Simulation summary

[PBE+D3(BJ)] 2H-lead iodide, two-dimensional crystal, 1L nanosheet: theoretical Eg (direct) = 2.911 eV; vs experimental value: bulk PbI2 (P-3m1): band gap = 2.55 eV (a direct gap, at about 4 K, from the exciton series)
[PBEsol+D3(BJ)] orthorhombic BaAg2SnS4 (001) surface [I222], 12.5 Å thin film: theoretical Eg (direct) = 0.951 eV
[PBE] Cd4HgSSe4 [R3m]: theoretical Eg (direct) = 0.150 eV
[PBE+D3] 3R-zinc indium sulfide: theoretical Eg (direct) = 0.310 eV; vs experimental value: optical gap = 2.99 eV (from a fit that assumes a direct allowed transition, at 91 K, by optical absorption, on a single crystal)